| formula | space group | theory | result | experiment |
|---|---|---|---|---|
| C$_{15}$H$_{23}$AlSi | P$\bar{1}$, no. 2 | r²SCAN+rVV10 shifted to the HSE06 gap | refractive index for 589 nm light polarised at an angle of 38° to the a-axis 1.66; index of refraction at 14° to the b-axis for a wavelength of 589 nm 1.79; refractive index at 589 nm at 22° to the c axis 1.94 | - |
| mullite-type Bi$_2$Ga$_4$O$_9$ | - | r²SCAN shifted to the HSE06 gap | n (E ∥ a, λ = 589 nm) 2.08; n$_b$(589 nm) 2.09; RI at 589 nm (along c) 2.05 | refractive index 2.113 (at 580 nm, middle principal value, prism method), refractive index 2.089 (at 580 nm, least principal value, prism method) |
| K2VS3 | P-1 | r²SCAN+rVV10 shifted to the HSE06 gap | refractive index for 589 nm light polarised at an angle of 9° to the a-axis 2.13; index of refraction at 589 nm for light polarized almost perpendicular to the ac-plane 2.34; refractive index at 589 nm at 28° to the c axis 2.68 | - |
| HgFeF$_6$ | P$\bar{1}$, no. 2 | r²SCAN+U shifted to the HSE06 gap | refractive index for 589 nm light polarised at an angle of 53° to the a-axis 1.76; refractive index at 589 nm at 28° to the c axis 2.08; refractive index for 589 nm light polarised at an angle of 44° to the a-axis 2.37 | - |